Calculated properties

Rh3WMg2 (space group P4/mmm) by r2SCAN meta-GGA -> cell parameter a 2.940 angstrom, c 10.17 angstrom, ρ 10.23 g cm⁻³, ⟨dNN⟩ 2.665 angstrom
WIn6O12 (space group R-3) by r2SCAN meta-GGA -> cell parameter a 9.518 angstrom, c 8.950 angstrom, ρ 7.554 g cm⁻³, ⟨dNN⟩ 2.020 angstrom, min. In–1NN distance 2.074 angstrom, longest In–neighbour distance in the first coordination sphere 2.292 angstrom [experimental value: a = 9.494, c = 8.952 Å]
CdK2Br4 (space group C2/m) by HSE06 hybrid DFT -> cell parameter a 14.39 angstrom, lattice parameter b 4.271 angstrom, c 8.739 angstrom, ρ 3.633 g cm⁻³, ⟨dNN⟩ 2.928 angstrom, lattice angle β of the conventional cell 119.7 degrees
SrSnO3 (strontium stannate) (space group Imma) by r2SCAN meta-GGA -> cell parameter a 5.717 angstrom, lattice parameter b 8.050 angstrom, c 5.763 angstrom, ρ 6.368 g cm⁻³, ⟨dNN⟩ 2.145 angstrom, average distance from Sr to its 5 nearest neighbors 2.595 angstrom [experimental value: SrSnO3 (orthorhombic, Pnma): density 6.56 g/cm³ (powder, X-ray density)]
IrRuBaAs2 (space group I-4m2) by r2SCAN meta-GGA -> cell parameter a 4.118 angstrom, c 12.73 angstrom, ρ 8.931 g cm⁻³, ⟨dNN⟩ 2.641 angstrom
Si2CN4 (space group Aea2), +0.5% biaxial strain in the (001) plane by r2SCAN meta-GGA -> cell parameter a 5.495 angstrom, lattice parameter b 13.99 angstrom, c 4.840 angstrom, ρ 2.216 g cm⁻³, ⟨dNN⟩ 1.493 angstrom, min. Si–1NN distance 1.696 angstrom [experimental value: Si2CN4 (Aea2): a = 5.44, b = 13.58, c = 4.81 Å (powder, diffraction, on the paper's own axes)]
Li4RbCsSb2 (space group Pmm2) by HSE06 hybrid DFT -> cell parameter a 4.787 angstrom, lattice parameter b 7.459 angstrom, c 6.895 angstrom, ρ 3.303 g cm⁻³, ⟨dNN⟩ 2.990 angstrom, average distance from Sb to its 6 nearest neighbors 2.800 angstrom
Si4C3Ge (space group P-43m) by r2SCAN meta-GGA -> cell parameter a 4.661 angstrom, ρ 3.625 g cm⁻³, ⟨dNN⟩ 1.995 angstrom, min. Ge–1NN distance 2.195 angstrom, longest Ge–neighbour distance in the first coordination sphere 2.195 angstrom
Ag3YP (space group P4mm) by r2SCAN meta-GGA -> cell parameter a 3.950 angstrom, c 6.324 angstrom, ρ 7.462 g cm⁻³, ⟨dNN⟩ 2.672 angstrom, mean nearest-neighbour distance of Ag 2.661 angstrom
scheelite-type yttrium orthovanadate (space group I4_1/a), +1% uniaxial strain along [001] by r2SCAN meta-GGA -> cell parameter a 5.015 angstrom, c 11.31 angstrom, ρ 4.758 g cm⁻³, ⟨dNN⟩ 1.826 angstrom, min. V–1NN distance 1.722 angstrom, longest V–neighbour distance in the first coordination sphere 1.722 angstrom [experimental value: unstrained YVO4 (I41/a): a = 5.04, c = 11.24 Å (powder, X-ray diffraction); unstrained YVO4 (I41/amd): density 4.22 g/cm³ (298 K)]
AlMgB4 (space group P6/mmm) by r2SCAN meta-GGA -> cell parameter a 3.030 angstrom, c 6.716 angstrom, ρ 2.939 g cm⁻³, ⟨dNN⟩ 1.975 angstrom [experimental value: a = 3.047, c = 6.724 Å (298 K, synchrotron X-ray powder diffraction)]
D022 Pd3Ta by r2SCAN meta-GGA -> cell parameter a 3.895 angstrom, c 8.006 angstrom, ρ 13.68 g cm⁻³, ⟨dNN⟩ 2.754 angstrom [experimental value: a = 3.89 Å (TiAl3 type (DO22))]